VB (Fm-3m) was studied in DFT-PBE, where its single-crystal elastic constant C44 equals 100.9 GPa, its ν<sub>H</sub> equals 0.245, its polycrystalline longitudinal sound velocity equals 8.998 km s⁻¹, its transverse elastic wave velocity in the polycrystal equals 5.226 km s⁻¹ and its θ<sub>D</sub>^el equals 806.7 K.
B1 In2 O1 V4 (#164) was studied in PET-OMat-S (machine-learned potential) (remark: doubtful: it relaxed to a cell whose proportions differ from the given one's by over 8%), where its single-crystal elastic constant C44 equals 54.56 GPa.
LaYAl2O6 (P4/mmm) was studied in MACE-MPA-0 (machine-learned potential), where its single-crystal elastic constant C44 equals 136.0 GPa, its ν<sub>H</sub> equals 0.238, its polycrystalline longitudinal sound velocity equals 7.817 km s⁻¹, its transverse elastic wave velocity in the polycrystal equals 4.583 km s⁻¹ and its θ<sub>D</sub>^el equals 686.8 K.
Hg2SeTe (R3m) was studied in DFT (LDA), where its single-crystal elastic constant C44 equals 12.17 GPa, its ν<sub>H</sub> equals 0.373, its polycrystalline longitudinal sound velocity equals 2.920 km s⁻¹, its transverse elastic wave velocity in the polycrystal equals 1.315 km s⁻¹ and its θ<sub>D</sub>^el equals 140.5 K.
zinc lanthanum oxide (ZnLa<sub>2</sub>O<sub>4</sub>) (#139) was studied in MACE-MPA-0+D3(BJ) (machine-learned potential), where its single-crystal elastic constant C44 equals 47.65 GPa, its ν<sub>H</sub> equals 0.318, its polycrystalline longitudinal sound velocity equals 5.659 km s⁻¹, its transverse elastic wave velocity in the polycrystal equals 2.924 km s⁻¹ and its θ<sub>D</sub>^el equals 407.1 K.
CaZn2Ga2 (P4/nmm) was studied in SevenNet-l3i5 (machine-learned potential), where its single-crystal elastic constant C44 equals 13.46 GPa.
Within DFT-PBEsol, ordered MgTe<sub>0.25</sub>Se<sub>0.75</sub> (#215) is found to have a single-crystal elastic constant C44 of 20.61 GPa.
Within PET-OMat-S (machine-learned potential), Cu1 O1 Pt1 Se1 (#160) is found to have a single-crystal elastic constant C44 of 54.22 GPa, a ν<sub>H</sub> of 0.359, a polycrystalline longitudinal sound velocity of 4.088 km s⁻¹, a transverse elastic wave velocity in the polycrystal of 1.915 km s⁻¹ and a θ<sub>D</sub>^el of 262.1 K.
Within MACE-MPA-0 (machine-learned potential), ordered Cd<sub>0.2</sub>Zn<sub>0.8</sub>S (#119) is found to have a single-crystal elastic constant C44 of 38.62 GPa, a ν<sub>H</sub> of 0.320, a polycrystalline longitudinal sound velocity of 4.964 km s⁻¹, a transverse elastic wave velocity in the polycrystal of 2.554 km s⁻¹ and a θ<sub>D</sub>^el of 307.2 K.
wurtzite cadmium telluride (#186) (started as wurtzite) was studied in Stillinger-Weber (force field), where its single-crystal elastic constant C44 equals 14.13 GPa, its ν<sub>H</sub> equals 0.269, its polycrystalline longitudinal sound velocity equals 2.894 km s⁻¹, its transverse elastic wave velocity in the polycrystal equals 1.628 km s⁻¹ and its θ<sub>D</sub>^el equals 165.8 K. In the lab, CdTe (F-43m) shows a Poisson's ratio of 0.4, a longitudinal speed of sound of 3.08 km/s and a Debye temperature of 160 K (calorimetric, limit T to 0 K). In the lab, CdTe (zincblende, F-43m) shows a transverse speed of sound of 1.7 km/s (300 K).
Co2 O1 S1 (#156) was studied in MACE-MPA-0 (machine-learned potential) (remark: doubtful: it relaxed to a cell whose proportions differ from the given one's by over 8%), where its single-crystal elastic constant C44 equals 21.80 GPa, its ν<sub>H</sub> equals 0.364, its polycrystalline longitudinal sound velocity equals 4.652 km s⁻¹, its transverse elastic wave velocity in the polycrystal equals 2.149 km s⁻¹ and its θ<sub>D</sub>^el equals 293.0 K.
Within SevenNet-l3i5 (machine-learned potential), HfZrVN3 (P3m1) is found to have a single-crystal elastic constant C44 of 113.3 GPa, a ν<sub>H</sub> of 0.316, a polycrystalline longitudinal sound velocity of 6.183 km s⁻¹, a transverse elastic wave velocity in the polycrystal of 3.206 km s⁻¹ and a θ<sub>D</sub>^el of 481.8 K.
B5 La1 P1 (#99) was studied in MACE-MPA-0 (machine-learned potential), where its single-crystal elastic constant C44 equals 33.65 GPa, its ν<sub>H</sub> equals 0.327, its polycrystalline longitudinal sound velocity equals 7.706 km s⁻¹, its transverse elastic wave velocity in the polycrystal equals 3.912 km s⁻¹ and its θ<sub>D</sub>^el equals 571.8 K.
molybdenum cobalt silicide (MoCoSi) (#189) was studied in MACE-MPA-0 (machine-learned potential), where its single-crystal elastic constant C44 equals 173.3 GPa, its ν<sub>H</sub> equals 0.318, its polycrystalline longitudinal sound velocity equals 7.049 km s⁻¹, its transverse elastic wave velocity in the polycrystal equals 3.644 km s⁻¹ and its θ<sub>D</sub>^el equals 525.1 K.
Within MACE-MPA-0 (machine-learned potential), ordered Ta<sub>0.5</sub>Nb<sub>0.5</sub>Se<sub>4</sub> (#89) is found to have a single-crystal elastic constant C44 of 28.30 GPa.
Within DFT-PBE, Au (Fm-3m) is found to have a single-crystal elastic constant C44 of 28.26 GPa, a ν<sub>H</sub> of 0.432, a polycrystalline longitudinal sound velocity of 3.030 km s⁻¹, a transverse elastic wave velocity in the polycrystal of 1.045 km s⁻¹ and a θ<sub>D</sub>^el of 134.5 K. When Au (Fm-3m) is measured, the C44 is 42.1 GPa (cubic, single crystal), the Poisson's ratio is 0.42 (fcc, as drawn), the longitudinal speed of sound is 3.28 km/s (fcc, 293 K), the transverse speed of sound is 1200 m/s (293 K, hard drawn) and the Debye temperature is 170 K (fcc).
hafnium tungsten nitride (HfWN) (#157) was studied in SevenNet-0 (machine-learned potential), where its single-crystal elastic constant C44 equals 69.47 GPa, its ν<sub>H</sub> equals 0.375, its polycrystalline longitudinal sound velocity equals 4.843 km s⁻¹, its transverse elastic wave velocity in the polycrystal equals 2.163 km s⁻¹ and its θ<sub>D</sub>^el equals 303.1 K.
FeCo<sub>4</sub>Ni<sub>3</sub> intermetallic (#115) was studied in MACE-MPA-0 (machine-learned potential), where its single-crystal elastic constant C44 equals 142.0 GPa, its ν<sub>H</sub> equals 0.281, its polycrystalline longitudinal sound velocity equals 6.157 km s⁻¹, its transverse elastic wave velocity in the polycrystal equals 3.398 km s⁻¹ and its θ<sub>D</sub>^el equals 505.7 K.
wurtzite indium nitride was studied in GFN1-xTB (tight binding), where its single-crystal elastic constant C44 equals 22.85 GPa, its ν<sub>H</sub> equals 0.335, its Vickers hardness H<sub>V</sub> from an empirical formula equals 4.314 GPa, its polycrystalline longitudinal sound velocity equals 4.326 km s⁻¹, its transverse elastic wave velocity in the polycrystal equals 2.157 km s⁻¹ and its θ<sub>D</sub>^el equals 277.9 K. Measurements on InN (P63mc) find a nanoindentation hardness of 8.8 GPa (295 K, nanoindentation on the basal faces) and a Debye temperature of 660 K (calorimetric, fit over narrow temperature range, heat capacity Debye fit). Measurements on InN (P63mc) find a C44 of 55 GPa (film, grazing-incidence inelastic x-ray scattering).
Within PET-OMat-S (machine-learned potential), C1 N1 Ti3 (#148) is found to have a single-crystal elastic constant C44 of 118.4 GPa.
C2 Si1 Zr1 (#186) was studied in SevenNet-0 (machine-learned potential), where its single-crystal elastic constant C44 equals 41.32 GPa, its ν<sub>H</sub> equals 0.349, its polycrystalline longitudinal sound velocity equals 7.725 km s⁻¹, its transverse elastic wave velocity in the polycrystal equals 3.723 km s⁻¹ and its θ<sub>D</sub>^el equals 524.7 K.
B2Te5 (I4/m) was studied in PET-OMat-S (machine-learned potential), where its single-crystal elastic constant C44 equals 12.53 GPa, its ν<sub>H</sub> equals 0.240, its polycrystalline longitudinal sound velocity equals 3.010 km s⁻¹, its transverse elastic wave velocity in the polycrystal equals 1.761 km s⁻¹ and its θ<sub>D</sub>^el equals 189.8 K.
Within MACE-MPA-0 (machine-learned potential), Ir<sub>2</sub>Cu intermetallic (#140) is found to have a single-crystal elastic constant C44 of 107.2 GPa.
Within PET-OMat-S (machine-learned potential), MoRuSi (P-62m) is found to have a single-crystal elastic constant C44 of 96.40 GPa.
Within DFT-PBE, palladium (#225) is found to have a single-crystal elastic constant C44 of 63.70 GPa. In the lab, Pd (Fm-3m) shows a C44 of 72 GPa (cubic, single crystal, 298 K, adiabatic).
Hf1 O1 Si1 (#129) was studied in PBE+D3(BJ), where its single-crystal elastic constant C44 equals 102.8 GPa and its ν<sub>H</sub> equals 0.239.
Within SevenNet-l3i5 (machine-learned potential), Co<sub>4</sub>AgCu<sub>3</sub> intermetallic (#139) is found to have a single-crystal elastic constant C44 of 97.05 GPa and a ν<sub>H</sub> of 0.357.
Within MACE-MPA-0 (machine-learned potential), magnesium ruthenium oxide (MgRuO<sub>3</sub>) (#148) (remark: doubtful: it relaxed to a cell whose proportions differ from the given one's by over 8%) is found to have a single-crystal elastic constant C44 of 53.62 GPa, a ν<sub>H</sub> of 0.369, a polycrystalline longitudinal sound velocity of 5.923 km s⁻¹, a transverse elastic wave velocity in the polycrystal of 2.695 km s⁻¹ and a θ<sub>D</sub>^el of 408.6 K.
Within PET-OMat-S (machine-learned potential), TiRuNiAl intermetallic (#99) is found to have a single-crystal elastic constant C44 of 78.61 GPa, a ν<sub>H</sub> of 0.288, a polycrystalline longitudinal sound velocity of 6.405 km s⁻¹, a transverse elastic wave velocity in the polycrystal of 3.497 km s⁻¹ and a θ<sub>D</sub>^el of 487.1 K.
copper ruthenium palladium nitride (Cu<sub>6</sub>RuPdN<sub>2</sub>) (#123) was studied in SevenNet-l3i5 (machine-learned potential), where its single-crystal elastic constant C44 equals 43.54 GPa.
Within PET-OMat-S (machine-learned potential), Al2NP (P3m1) is found to have a single-crystal elastic constant C44 of 42.22 GPa, a ν<sub>H</sub> of 0.301, a polycrystalline longitudinal sound velocity of 7.930 km s⁻¹, a transverse elastic wave velocity in the polycrystal of 4.233 km s⁻¹ and a θ<sub>D</sub>^el of 568.1 K.
Within PET-OMat-S (machine-learned potential), C2 Ge1 Pb3 (#119) is found to have a single-crystal elastic constant C44 of 35.36 GPa.